Calculated properties

revPBE run on Cu4O3 (I41/amd) finished: local spin moment on Cu = 0.43 μ_B; vs experiment: ordered moment 0.46 μB (for Cu, on Cu²⁺, the only magnetic site, by neutron diffraction, on a natural single crystal)
PBE0 run on CuCd(SeO3)2 (P21/c) finished: local spin moment on Cu = 0.75 μ_B
GGA-PBEsol run on Sr2CuO2Cl2 (No. 139) finished: local spin moment on Cu = 0.00 μ_B; vs experiment: ordered moment 0.34 μB (for Cu, neutron scattering)
vdW-DF3-opt2 run on chalcocyanite (CuSO4) finished: local spin moment on Cu = 0.56 μ_B; vs experiment: ordered moment 1 μB (for Cu, roughly, by neutron diffraction)
r2SCAN with its own U and V run on blue vitriol (CuSO4·5H2O), structure relaxed with r2SCAN+rVV10 finished: local spin moment on Cu = 0.83 μ_B
r2SCAN+U run on Tl-2212 (Tl2Ba2CaCu2O8) finished: local spin moment on Cu = 0.55 μ_B
r2SCANh run on CuAl2O4 spinel finished: local spin moment on Cu = 0.75 μ_B
rev-vdW-DF2 run on tenorite (CuO) finished: local spin moment on Cu = 0.00 μ_B; vs experiment: ordered moment 0.65 μB (for Cu)
LAK run on Ba2YCu4O8 (Cmmm) finished: local spin moment on Cu = 0.57 μ_B
LAK run on Ba2YCu3O7 (Pmmm) finished: local spin moment on Cu = 0.53 μ_B
PBE+D3 run on Cu3CdTi4O12 (No. 204) finished: local spin moment on Cu = 0.55 μ_B
GGA-PBE run on dolerophanite (Cu2O(SO4)) finished: local spin moment on Cu = 0.51 μ_B; vs experiment: ordered moment 0.86 μB (monoclinic dolerophanite, for Cu, 1.5 K, neutron powder diffraction)